First-principles data

Task: estimate the r²SCAN+rVV10 result for NiAl2S4 (P-3m1).
Answer: energy of formation -1.03 eV/atom

Q: What does the study of adsorption in HSE06+D4 (starting from r²SCAN+rVV10's structures) give for the SrSnO2 (001) surface (Pmmn)?
A: The adsorption energy of CO by HSE06+D4 is -0.26 eV.

Task: estimate the r²SCAN+rVV10 result for the (111) surface of half-Heusler TiPtSn (F-43m) (remark: from the mean of two faces 0.5 eV apart).
Answer: semilocal electron affinity 3.30 eV and semilocal ionisation energy 4.29 eV

Task: estimate the HSE06 (on a learned potential's structures, which DFT didn't relax again where its forces were small, with any size correction from that potential's own relaxations, and in HSE06's lattice) result for MnTaO4 (I41md) (ion: O, by: vacancy, directions: 3) (remark: here with no correction for the supercell's size).
Answer: migration barrier for O by vacancies in all three directions, by HSE06 1.03 eV

Q: What does r²SCAN+rVV10 give for NdBiO2Cl2 (P4/nmm) (remark: 4f levels left out)?
A: The calculated band gap is 3.24 eV.

Q: What does r²SCAN+rVV10 give for Bi3W2SbO12 (P1)?
A: The density-of-states mass of the electrons is 3.52 mₑ, the density-of-states mass of the holes is 4.22 mₑ, the electrons' least distance to the next band, among the states near their edge is 0.91 eV, the electron mass in the lightest direction is 0.66 mₑ, the electron mass in the heaviest direction is 42.7 mₑ and the distance from the electrons' edge to the other spin's is 0.00 eV.

Task: estimate the r²SCAN+rVV10 result for CeZr6O14 (Pmm2).
Answer: volume 11.5 Å³/atom

Task: estimate the r²SCAN result for CsMo3O9 (C2/m).
Answer: energy of formation -2.17 eV/atom

Q: What does r²SCAN, against HSE06's band edges give for Cu_i in Sr3Ga3Ge2SbO14 (P321)?
A: The defect's donor level, below the conduction-band bottom is 0.52 eV, the defect's deepest level, from the nearer band edge is 2.47 eV and the defect's acceptor level, above the valence-band top is 4.52 eV.

Q: What does r²SCAN give for delafossite cuprous aluminate (R-3m)?
A: The volume is 9.9 Å³/atom.
When it is measured, the volume is 10.04 Å³/atom (diffraction).

Task: estimate the r²SCAN result for Sc3In5 (Cmmm).
Answer: shear modulus 38 GPa and Young's modulus 95 GPa

Task: estimate the GGA-PBEsol result for Hf3In4 (P4/mbm).
Answer: bulk modulus 88 GPa

Q: What does r²SCAN give for SrPdTeO6 (P312)?
A: The energy of formation is -1.52 eV/atom.

Task: estimate the r²SCAN+rVV10 result for Ra3Y4O9 (R-3).
Answer: density 7.06 g/cm³, energy above competing phases -20 meV/atom and cohesive energy 6.48 eV/atom

Q: What does r²SCAN give for ordered CuGa0.5Al0.5O2 (P2/m)?
A: The shear modulus is 77 GPa and the Young's modulus is 201 GPa.

Q: What does r²SCAN give for ditantalum boride (I4/mcm)?
A: The energy of formation is -0.59 eV/atom.

Task: estimate the r²SCAN+rVV10 result for Hg2CdTe3 (Cmc21).
Answer: energy of formation -0.27 eV/atom

Task: estimate the r²SCAN+rVV10 result for Sc3ZrO6 (P21/m).
Answer: energy of formation -3.74 eV/atom

Q: What does r²SCAN give for MnZr7O16 (P1) (remark: the magnetic order is undecided)?
A: The largest atomic moment is 2.51 μB, the magnetisation is 0.13 T and the lead of parallel spins over the best other order is 0.0 meV per magnetic atom.

Q: What does r²SCAN give for YW15C16 (Fmm2)?
A: The shear modulus is 241 GPa and the Young's modulus is 593 GPa.

Q: What does HSE give for AuCr7N16 (Amm2)?
A: The calculated band gap is 0.00 eV.

Task: estimate the r²SCAN result for Ca2Mg2P3 (C2/m).
Answer: calculated least direct gap 0.94 eV

Q: What does GW (G₀W₀@r²SCAN) give for stannous oxide (Pmn21) (start: r²SCAN)?
A: The calculated band gap is 2.47 eV.
Experimentally, SnO (P4/nmm) has a band gap of 0.7 eV (indirect, approximate).

Task: estimate the r²SCAN result for a single chromium impurity atom in A15 tungsten.
Answer: heat of solution of Cr on W's site 0.57 eV, heat of solution of Cr on W's site at saturation 0.57 eV and change of volume by one atom of Cr on W's site -4.3 Å³